Calculated properties

SevenNet-l3i5 (machine-learned potential) predicts that Ni₃Fe₃C₂ (space group P312) (periodic 2/2 multilayer) has a bulk modulus B0 of 209 GPa. GGA-PBEsol predicts that Ni₂Pd₂Fe₆CoMn (space group Pm) (periodic 1/1 multilayer) (remark: doubtful) has a DOS near EF (about ±0.4 eV) of 0.986 states/eV per atom, a degree of spin polarisation around EF of -21.56 % and a max. atomic spin moment ms of 2.674 μ_B. r²SCAN predicts that CuMoNb₂ (space group P4/mmm) has a volume per atom of 15.9 Å³ per atom. GGA-PBEsol predicts that Cu5In (space group P-62m) has a volume per atom of 12.9 Å³ per atom. HSEsol gives fluorite-type Al₂Pt (space group Fm3̄m) a DOS near EF (about ±0.4 eV) of 0.331 states/eV per atom. GGA-PBEsol gives InS (space group Fm3̄m) a formation energy per atom of -0.47 eV per atom. Measurements on InS (Pnnm) find a formation enthalpy of -33 kcal/mol (298 K). GGA-PBEsol gives Co₂MoCrTi₄ (space group Pmma) (periodic 2/2 multilayer) a volume per atom of 13.5 Å³ per atom. r²SCAN predicts that PdCuHf₂ (space group P4mm) (periodic 1/1 multilayer) has a mass density of 12.59 g cm⁻³, a mean NN distance of 2.749 Å, an a of 3.322 Å, a c lattice constant of 6.297 Å, a mean interatomic distance between palladium and its 14 nearest neighbouring atoms of 2.975 Å and a mean interatomic distance between copper and its 14 nearest neighbouring atoms of 2.965 Å. r²SCAN predicts that hcp Ag has a C33 of 169.3 GPa, a C44 of 26.94 GPa, a Hill-averaged Poisson ratio of 0.366, a vL (polycrystal) of 3.715 km s⁻¹, a vt (polycrystal) of 1.710 km s⁻¹ and a Debye temperature (elastic) of 221.5 K. Experimentally, Ag (Fm-3m) has a transverse speed of sound of 1.6 km/s (isotropic). Experimentally, Ag (fcc, Fm-3m) has a Poisson's ratio of 0.367. Experimentally, Ag (phase not stated) has a longitudinal speed of sound of 3.65 km/s (bulk (plate) velocity) and a Debye temperature of 225 K (low temperature limit). r²SCAN predicts that cubic Laves phase Al₂La has a calculated VBM–CBM gap of 0.00 eV. In experiments on it, the band gap is 0 eV (a metal, no gap). GGA-PBEsol predicts that K6OS2 (space group P-3m1) has a vt (polycrystal) of 2.468 km s⁻¹ and a Debye temperature (elastic) of 274.8 K. mBJ predicts that B₂AsP (space group P4̄m2) (periodic 4/4 multilayer) has a CBM effective mass of 0.37 m_e. HSE predicts that Au₈PdAgSr₂ (space group P6̄m2) (periodic 1/1 multilayer) (remark: doubtful: it includes the strain energy of another functional's geometry) has a formation energy per atom of -0.46 eV per atom. PET-MAD-S 1.6 (machine-learned potential) predicts that CdZnFr₂As₂ (space group P6̄m2) (periodic 1/1 multilayer) has a VRH shear modulus G of 16.09 GPa, an E_VRH of 41.02 GPa, a C11 of 69.80 GPa, a C12 of 26.61 GPa, a C13 of 10.87 GPa and a C33 of 46.74 GPa. r²SCAN predicts that RbScSeS (space group Pc) (2 + 2 superlattice) (remark: doubtful) has a CBM effective mass of 0.84 m_e. PET-OMat-S+D3(BJ) (machine-learned potential) gives Ga₂TeS (space group P6₃mc) a C44 of 7.66 GPa and a Hill-averaged Poisson ratio of 0.266. r²SCAN gives TiCu2 (space group P6/mmm) a DOS near EF (about ±0.4 eV) of 0.678 states/eV per atom. HSE gives In2SeS (space group P2/m) (1 + 1 superlattice) an onset energy of strong light absorption (abs. coeff. 10/μm) of 2.451 eV, a reflectivity at 589 nm of 29.97 %, an index of refraction n for 589 nm light of 3.420, an optical constant k at λ = 589 nm of 0.012, an index of refraction n for 193 nm light of 1.779 and an optical constant k at λ = 193 nm of 1.982. GGA-PBEsol predicts that CaSrNa₂Sb₂ (space group P4̄m2) (periodic 4/4 multilayer) (remark: doubtful) has a CBM effective mass of 0.62 m_e. GGA-PBEsol predicts that TiTa (space group P4/mmm) (periodic 3/3 multilayer) has a calculated VBM–CBM gap of 0.00 eV. GW (G₀W₀@r²SCAN) predicts that Nb₂KRbO₆ (space group Amm2) (periodic 2/2 multilayer) has a calculated VBM–CBM gap of 3.93 eV. GGA-PBEsol predicts that TiZrMg₂O₆ (space group R3) (periodic 1/1 multilayer) has a formation energy per atom of -3.12 eV per atom. LAK gives RhMn₃Zr₄ (space group P4/mmm) a DOS near EF (about ±0.4 eV) of 1.012 states/eV per atom, a degree of spin polarisation around EF of -33.27 % and a max. atomic spin moment ms of 3.608 μ_B. RPA@r²SCAN predicts that C15 Co₂Ti has a formation energy per atom of -0.21 eV per atom.